## monoclinic RuNiGe2 in P2_1
SevenNet-l3i5 (machine-learned potential) results
atomic volume: 14.0 Å3/atom

## Hf3ZrS8 in P-42m
r²SCAN results
enthalpy of formation: -1.55 eV per atom

## rhombohedral ordered NaCl0.8Br0.2 in R-3m, (0001) in-plane biaxial strain of +2.4%
PBEsol results
conduction-band effective mass: 0.37 m₀

## 4H-SiC
SevenNet-0+D3(BJ) (machine-learned potential) results
atomic volume: 10.3 Å3/atom
experimental value: SiC (R3m): volume 10.35 Å³/atom (diffraction)